AuAgF6 (R-3): theory against experiment

Lattice constant c: calculated: DFT-r2SCAN 14.53 Å; DFT-PBEsol 14.41 Å; DFT-HSE06 14.93 Å | measured: 15.053 Å; 15.045 Å (299 K, synchrotron powder XRD)
Lattice constant a: calculated: DFT-r2SCAN 5.458 Å; DFT-PBEsol 5.68 Å | measured: 5.284 Å (299 K, synchrotron powder XRD)